Simulation summary

CaFeBi<sub>2</sub>O<sub>6</sub> (R3) by CAM-B3LYP -> maximum site-projected spin moment 1.941 Bohr magnetons
VSe (P6<sub>3</sub>/mmc), +2.4% equibiaxial strain in (10-10), other strain components zero by r2SCAN (remark: not the ground state) -> maximum site-projected spin moment 2.744 Bohr magnetons, average in-plane stress (tensile positive) 4.180 GPa
Cs<sub>2</sub>KMoF<sub>6</sub> (Fm-3m) by r²SCAN+rVV10 -> maximum site-projected spin moment 2.562 Bohr magnetons
Cd<sub>4</sub>MnS<sub>4</sub>Se (I-4), antiferromagnetic order between adjacent (101) planes by PBEsol -> maximum site-projected spin moment 4.063 Bohr magnetons, energy referenced to the solution from a ferromagnetic initial guess -2.63 meV per Mn atom
CuGeF<sub>4</sub> (C2/c) by AM05 -> maximum site-projected spin moment 0.653 Bohr magnetons
BaSrLaRuO6 (F-43m) by HSE06 (remark: not the ground state) -> maximum site-projected spin moment 1.883 Bohr magnetons
CsMnFeCl<sub>6</sub> (P-31c) by HSE12s (remark: not the ground state) -> maximum site-projected spin moment 4.659 Bohr magnetons
FeGaO<sub>3</sub> (P6<sub>3</sub>/mmc), two-up, two-down spin sequence by r²SCAN-L -> maximum site-projected spin moment 4.053 Bohr magnetons, ΔE vs. the FM-start solution -1.574 meV per Fe atom; vs measured: FeGaO3 (Pna21): ordered moment = 4.5 μB (for Fe, Fe2 site)
Mn<sub>3</sub>Si<sub>2</sub>Te<sub>6</sub> (P-31c) by HSEsol (remark: not the ground state) -> maximum site-projected spin moment 4.517 Bohr magnetons; vs measured: ordered moment = 4.55 μB (for Mn, neutron diffraction)
Ti2Fe2RhPdAl2 (P-4m2) by r2SCAN -> maximum site-projected spin moment 1.030 Bohr magnetons
CsGdO<sub>2</sub> (P6<sub>3</sub>/mmc) by r2SCAN -> maximum site-projected spin moment 6.750 Bohr magnetons
Hf<sub>3</sub>MnPd<sub>12</sub> (P4/mmm), sheared by +3% between the [001] and [110] axes by r2SCAN (remark: doubtful: the result may have an error that comes from the set-up or the analysis) -> maximum site-projected spin moment 4.356 Bohr magnetons
CdVO<sub>3</sub> (I4/mcm) by HSE06 -> maximum site-projected spin moment 0.985 Bohr magnetons
Ca₂FeMoO₆ (#123) by HSE06 (remark: doubtful) -> maximum site-projected spin moment 4.176 Bohr magnetons; vs measured: Ca2FeMoO6 (P21/c): ordered moment = 4 μB (for Fe, neutron diffraction)
Cu<sub>2</sub>CoI<sub>4</sub> (Fmm2) by mBJ -> maximum site-projected spin moment 2.537 Bohr magnetons, optical transition energy (median) 6.716 eV
MnTe2 (R-3m) by HSE06 -> maximum site-projected spin moment 3.982 Bohr magnetons; vs measured: MnTe2 (Pa-3): ordered moment = 4.28 μB (for Mn, 4 K, neutron diffraction)